Calculated properties

Compound; Space group; System; lab value; Functional; Remark; Result
Si with 5% Ge, doped with 10^18.1 cm⁻³ B, grown at 650 °C with 10^−1 bar of hydrogen, annealed at 300 °C; -; -; -; VASP (PBEsol); in holes, at the solubility limit; log10 of the doping limit per cm³ 18.95
CsKSi2H6; R-3m, no. 166; -; -; DFT (PBE); -; "density 1.79 g/cm³; energy above competing phases 17 meV/atom; cohesive energy 2.56 eV/atom"
Pb2SnO6; P-31m; -; -; r2SCAN+rVV10; -; "calculated excess of a free layer's least direct gap over its band gap 0.06 eV; depth of a free layer's highest filled level below the vacuum's 8.56 eV; step in the vacuum level across a free layer 0.00 eV; calculated excess of a free layer's band gap over the crystal's 1.09 eV; net moment of a free layer 0 μB per nm²"
WS2, doped with 10^20.35 cm⁻³ Ta, grown at 700 °C with anion share 0.6; -; -; -; HSE06 with charged-cell correction; -; acceptor level 0.189 eV
SrCu4As2; R-3m, no. 166; -; volume 17.08 Å³/atom (diffraction); DFT (r2SCAN); -; volume 16.8 Å³/atom
In2Hf4N3; R-3m, no. 166; (0001) face; -; PET-MAD; -; "transition-state energy for splitting H2 by a learned potential, which relaxed the structures 0.91 eV; energy of H2's fragments side by side by a learned potential, which relaxed the structures 0.52 eV"
KSb4F13; I-4, no. 82; -; -; hybrid DFT (HSE06); -; calculated least direct gap 6.34 eV
Na2ScO2F; P-3m1; -; -; DFT (r2SCAN); -; volume 11.7 Å³/atom
Li2PbO3; C2/c; -; -; hybrid DFT (HSE06); -; calculated least direct gap 2.53 eV
bimetallic Pt/Ru(0001) surface subjected to −0.2% strain at a temperature of 190 °C; -; -; -; VASP (RPBE); -; "d-band centre -2.47 eV; lowest exchange energy with the second layer 0.60 eV; CO adsorption energy -1.10 eV; M-CO stretch of atop CO 475 cm⁻¹; C-O stretch of atop CO 2078 cm⁻¹"
LaZr3SnSb3; Fmmm, no. 69; -; -; a learned potential, on a structure that the potential relaxed and DFT didn't; -; "volume by a learned potential, on a structure that it relaxed and DFT didn't 25.17 Å³ per atom; formation energy by a learned potential, on a structure that it relaxed and DFT didn't -0.817 eV per atom; energy above rivals by a learned potential, on a structure that it relaxed and DFT didn't 134 meV per atom"
Al2O3: α-Al2O3 with 3 H added, in charge state +1, structure d0aaad; -; -; -; our DFT code (PBEsol); -; energy from the start -2.10 eV
potarite (PdHg); P4/mmm, no. 123; (101) face; -; DFT (r2SCAN); -; work function 4.66 eV
AlP incorporating 47% InP and 10^16.9 magnesium atoms per cm³, grown at 720 °C with anion share 0.5 under a hydrogen pressure of 10^−1 bar and subsequently heat-treated at 550 °C; -; -; -; VASP (PBEsol); -; "log10 of the holes per cm³ 16.88; acceptor level 0.0587 eV; supersaturation -0.316 eV"
KLuSnO4; P21/c, no. 14; -; -; r2SCAN+rVV10; -; "density 6.98 g/cm³; energy above competing phases 10 meV/atom; cohesive energy 5.54 eV/atom"
CaIn; Pm-3m, no. 221; -; -; DFT (r2SCAN); -; energy of formation -0.58 eV/atom
H3CO–Si(O)(O)–Si–OH dimers at +0.5% strain; -; -; -; DFT (PBE); -; strain and crowding energy 0.74 eV per dimer
Ra2Pd3Tl; Cm, no. 8; -; -; DFT (r2SCAN); -; "density 9.38 g/cm³; energy above competing phases 45 meV/atom; cohesive energy 3.33 eV/atom; states at Fermi level 0.37 per eV per atom"
2×10¹³ cm⁻³ Be-doped InP with +0.315% lattice strain; -; -; -; VASP (r2SCAN); the next with an even envelope; splitting to the next level 14.3 meV
Ba7Ag4Ge6; Cmmm, no. 65; -; -; DFT (PBE); -; "density 5.68 g/cm³; energy above competing phases 14 meV/atom; cohesive energy 3.18 eV/atom; states at Fermi level 0.36 per eV per atom"
Ba2As; P-3m1, no. 164; -; -; DFT (PBE); -; "density 3.63 g/cm³; energy above competing phases 28 meV/atom; cohesive energy 3.15 eV/atom; states at Fermi level 0.58 per eV per atom"
HfSn2S6; P-3m1; -; -; hybrid DFT (HSE06); -; calculated band gap 2.02 eV
HfN on GaN with a 14-plane AlN interlayer (strain −1.8%, indium in plane no. 4 of the channel); -; -; -; our DFT code (LDA); planes in order from the GaN; "sheet density 43.4 10¹²/cm²; mean barrier height 1.46 eV; least buckling of a nitride plane 0.56 Å; depth of the electron gas 7.48 Å"
defect chalcopyrite zinc thiogallate; -; (100) face; -; HSE06, with the vacuum from r2SCAN+rVV10; -; "ionisation energy by HSE06 7.76 eV; electron affinity by HSE06 at the most stable face 4.08 eV"
CsTlF2; P4/nmm, no. 129; -; -; r2SCAN+rVV10; -; volume 22.1 Å³/atom
Ba2ZrTiO6; Fm-3m, no. 225; -; -; r2SCAN+rVV10; -; volume 13.6 Å³/atom
Tl knocked out of InSb at −2.5% strain; -; -; -; PBEsol Born-Oppenheimer dynamics; -; displacement threshold 6.26 eV
TlHfTeSe; P3m1; -; -; r2SCAN+rVV10; -; "density 8.29 g/cm³; energy above competing phases 73 meV/atom; cohesive energy 4.44 eV/atom; states at Fermi level 0.55 per eV per atom"
NaLiMoO4; P4122, no. 91; -; -; G0W0@r2SCAN; -; "least direct gap by G0W0 from r2SCAN 7.06 eV; excess of the least direct gap over the band gap by G0W0 from r2SCAN 0.00 eV"
Mg-MOF-74 with Cd substituted at 3 of the six metal sites and F on the linker rings; -; -; -; our DFT code (PBE-D4); -; "binding of PH3 82.3 kJ/mol; density 1.30 g/cm³; largest sphere that fits 11.8 Å; largest sphere that passes 10 Å"
CuBe2GaTe4; I-4, no. 82; (121) face; -; r2SCAN+rVV10; -; "semilocal ionisation energy 4.96 eV; semilocal electron affinity 3.91 eV"
LaRh6GaGe3; P-6m2, no. 187; (20-21) face; -; learned potential, on a structure that it relaxed and DFT didn't; -; "adsorption energy of N by a learned potential, which relaxed the structure -0.47 eV; adsorption energy of O by a learned potential, which relaxed the structure -0.37 eV; adsorption energy of N less that of O by a learned potential, which relaxed the structure -0.10 eV"